Simulation summary

rhombohedral Ca₂LaTaO₆ [R3̄, #148] by mBJ -> CBM effective mass 2.79 m_e
monoclinic Co₂Pt [C2/m, #12], in the ferromagnetic phase by PBEsol -> magnetic moment 1.3 Bohr magnetons per atom
TiWN [P4/nmm] by SevenNet-l3i5 (machine-learned potential) -> elastic constant C44 122.0 GPa, VRH Poisson's ratio 0.313, polycrystalline longitudinal sound velocity 6.455 km s⁻¹, polycrystalline transverse sound velocity 3.367 km s⁻¹, Debye temperature derived from elastic moduli 492.8 K
Ag4Fe2Sn2Se7S [Pm], at 4 GPa by PBEsol+DMFT -> long-time d-shell moment in the paramagnet (maximum over sites) 3.231 μB, largest instantaneous d-shell magnetic moment 3.314 μB
tetragonal MgMnSe₂ [P4/mmm, #123], at a pressure of 10 GPa by MS-B86bl (remark: not the ground state) -> mean atomic volume 18 Å³ per atom
monoclinic RuO₄ [C2/c, #15], (100) in-plane biaxial strain of -3% by HSE06+D3(BJ) -> CBM effective mass 2.09 m_e
PbNi2Cl6 [P-31m] by PBEsol -> harmonic average of the effective mass of holes over crystal directions 0.975 m_e, maximum local spin moment 1.409 μB
monoclinic CuSnO₂ [C2/m, #12], (010) in-plane biaxial strain of -1.5% by r²SCAN+D3(BJ) -> maximum local spin moment 0.619 μB, ΔE vs. the undeformed cell 2.748 meV atom⁻¹, mean in-plane stress σ∥ (positive = tensile) -1.817 GPa
trigonal NbWCo₆ [P3̄m1, #164] by PBEsol -> theoretical density 11.58 g/cc, mean nearest-neighbour (NN) spacing 2.449 angstrom, cell length a 5.066 angstrom, c 8.131 angstrom, mean Co-site bond distance (CN = 12) 2.513 angstrom
Cd3HgTe4 [Fmm2] by LAK -> computed minimum direct energy gap 0.836 eV [experiment: Cd0.75Hg0.25Te (alloy, F-43m): optical gap = 1.15 eV (film, electrodeposited as x = 0.72, annealed at 300 C with Hg loss, optical absorption)]
Mg4SSe3 [Amm2], +3.6% biaxial strain in the (001) plane, other dimensions held by HSE06 -> mean nearest-neighbour (NN) spacing 2.574 angstrom, shortest Se nearest-neighbour distance 2.608 angstrom, first-shell Se bond distance (max.) 2.644 angstrom
orthorhombic Zn₂Cd₂SSeTe₂ [Amm2, #38], (001) in-plane biaxial strain of -1.6% by PBEsol+D3(BJ) (remark: doubtful: the differences between the cells may be largely numerical noise or rounding) -> harmonic average of the effective mass of holes over crystal directions 0.177 m_e
YCo2B2 [Fddd] by MACE-MPA-0 (machine-learned potential) -> shear modulus (VRH average) 58.89 GPa, Young's modulus (Voigt–Reuss–Hill average) 157.5 GPa, VRH Poisson's ratio 0.338, polycrystalline longitudinal sound velocity 6.183 km s⁻¹, polycrystalline transverse sound velocity 3.062 km s⁻¹, Debye temperature derived from elastic moduli 446.0 K
tetragonal SnGeS₂ [P4/mmm, #123] by LDA -> wavenumber of the lowest-lying optical phonon at the Brillouin zone centre (negative if imaginary) -141.1 cm-1
cubic Pb₂FeH₆ [Fm3̄m, #225] by SCAN -> harmonic average of the effective mass of holes over crystal directions 0.831 m_e, median optical transition energy 4.987 eV
Ti2Se [P63/mmc] by optB88-vdW -> mean atomic volume 18 Å³ per atom [experiment: Ti2Se (Pnnm): volume = 16.46 Å³/atom (diffraction)]
monoclinic CaMg₅AlGa [C2/c, #15] by PET-MAD-S 1.6 (machine-learned potential) -> shear modulus (VRH average) 21.07 GPa, Young's modulus (Voigt–Reuss–Hill average) 53.44 GPa, VRH Poisson's ratio 0.268, polycrystalline longitudinal sound velocity 5.419 km s⁻¹, polycrystalline transverse sound velocity 3.050 km s⁻¹, Debye temperature derived from elastic moduli 351.9 K
CoPtAl2 [P21], +1.5% uniaxial strain along [100], other dimensions held by PBEsol+DMFT -> computed band gap 0.0 eV
Nb2MnCu9 [P4/mmm] by r2SCAN (remark: not the ground state) -> density of states within about 0.4 eV of the Fermi energy 0.926 states/eV per atom, spin polarization around the Fermi energy -16.67 %, maximum local spin moment 4.061 μB
rhombohedral MgTi₄Ag₂Zn [R3̄m, #166] by r2SCAN -> computed band gap 0.0 eV
tetragonal ZnHg₄Se₂Te₃ [I4̄m2, #119], (001) in-plane biaxial strain of -1% by PBEsol -> computed band gap 0.0 eV
tetragonal Y₂SeO₆ [I4̄2m, #121] by PBEsol -> CBM effective mass 0.74 m_e
trigonal Pd₂Au₂Sn [P3m1, #156] by MACE-MPA-0 (machine-learned potential) -> mean atomic volume 20 Å³ per atom
monoclinic In₅AlP₆ [Pm, #6] by PET-MAD-S 1.6 (machine-learned potential) -> formation energy -0.4 eV/atom
RbAg2TlSe2 [P-3m1] by PBEsol -> compression modulus 36 GPa
triclinic CoNi₂Sb₈ [P1̄, #2] by PBEsol+DMFT -> long-time d-shell moment in the paramagnet (maximum over sites) 0.067 μB, largest instantaneous d-shell magnetic moment 1.316 μB, quasiparticle mass enhancement 1.124
orthorhombic MnSnSb₂O₈ [Cmmm, #65] by optB88-vdW (remark: not the ground state) -> density of states within about 0.4 eV of the Fermi energy 0.170 states/eV per atom, spin polarization around the Fermi energy 80.17 %, maximum local spin moment 4.285 μB
trigonal Ca₂ZnO₃ [P3̄m1, #164] by SevenNet-0+D3(BJ) (machine-learned potential) -> compression modulus 126 GPa
tetragonal Ti₅Te₄ [I4/m, #87] by r2SCAN -> mean atomic volume 22 Å³ per atom [experiment: volume = 21.65 Å³/atom (diffraction)]
tetragonal CaCoNiGe₂ [I4̄m2, #119], (001) in-plane biaxial strain of -3% by HSEsol -> density of states within about 0.2 eV of the Fermi energy 0.350 states/eV per atom, spin polarization around the Fermi energy 19.16 %, maximum local spin moment 1.475 μB
cubic LuRu [Pm3̄m, #221] by LDA -> mean atomic volume 17 Å³ per atom [experiment: volume = 18.45 Å³/atom (diffraction)]
trigonal Ta₂TiSi₂C₅ [P3m1, #156], at a pressure of 10 GPa by PBEsol -> density of states within about 0.2 eV of the Fermi energy 0.381 states/eV per atom